Computed values

ruarsite (RuAsS) in P2_1/c by DFT (PBEsol) -> elastic-constant Debye temperature T_D 516.2 K
orthorhombic Mg5Al3 in Amm2 by DFT (PBE) (remark: doubtful) -> mixing energy relative to Mg and Al in the P63/mmc structure 5.590 meV atom⁻¹
hexagonal AlWRuC in P-6m2 by r2SCAN meta-GGA -> calculated density 11.01 g/cc, mean NN distance 2.233 Å, lattice parameter a 2.919 Å, lattice constant c 13.24 Å, avg. NN distance at the Al site (3 neighbors) 2.073 Å
trigonal CoAgAl3 in P3m1 by DFT (PBE) -> D(E) averaged from about 0.2 eV below to about 0.2 eV above E_F 0.265 states/eV per atom
cubic Rb3AgCl4 in Pm-3m by PET-OMAD-S (machine-learned potential) -> average volume per atom 30.9 Å³ per atom
hcp zinc, +1.2% biaxial strain in the (0001) plane by r2SCAN meta-GGA (remark: doubtful: the average over energy may be far from the value at the Fermi level itself, and can even change the other way) -> D(E) averaged from about 0.2 eV below to about 0.2 eV above E_F 0.193 states/eV per atom
B2 ScCu by DFT (PBEsol) -> calculated density 5.448 g/cc, mean NN distance 2.780 Å, lattice parameter a 3.210 Å, avg. NN distance at the Sc site (8 neighbors) 2.780 Å [experimental value: a = 3.256 Å (CsCl type, 298 K)]
diamond (carbon), +1.6% biaxial strain in the (001) plane, other dimensions held by DFT (PBE) -> effective mass of electrons 0.40 m_e [experimental value: unstrained C (diamond, Fd-3m): electron mass 0.386 m_e (single crystal, conductivity, time-resolved cyclotron resonance)]
half-Heusler TiNiSi by DFT (PBEsol) -> bulk modulus K 170 GPa
Ir3Si in Pm-3m by MACE-MPA-0 (machine-learned potential) -> average volume per atom 14.0 Å³ per atom
antifluorite sodium selenide by DFT (PBEsol) -> bulk modulus K 26 GPa
cubic copper (Cu) in Fm-3m by DFT (PBEsol) -> average volume per atom 11.4 Å³ per atom [experimental value: volume 11.81 Å³/atom (diffraction)]